First-principles data

Calculations on NbNaO3 (R3m) with PBEsol yield an E_f of -2.55 eV per atom. Measurements on NbNaO3 (Pbcm) find a formation enthalpy of -1315.9 kJ/mol, or -2.7277 eV/atom (298 K). With PET-OMAD-S (machine-learned potential), we obtain for SnZnN2 (P-6m2) (remark: doubtful: it includes the strain energy of another functional's geometry) an E_f of 0.70 eV per atom. Calculations on Li2TeO4 (Cmcm) with PBEsol yield an E_f of -1.47 eV per atom. With PET-MAD-S 1.6 (machine-learned potential), we obtain for ordered Zr0.5Ti0.5Nb2Si6 (P2) an E_f of -0.52 eV per atom. Calculations on GaAgO2 (P3m1) with PBE yield an E_f of -0.90 eV per atom. Calculations on CsCuI3 (P63/mmc) with PBEsol yield an E_f of -0.85 eV per atom. Calculations on NdB6 (Pm-3m) with PBE yield an E_f of -0.53 eV per atom. Experiment gives it a formation enthalpy of -327 kJ/mol (at 298 K). Calculations on Ni8PdPtFe2 (Pm) with LDA (remark: doubtful: it includes the strain energy of another functional's geometry) yield an E_f of 0.01 eV per atom.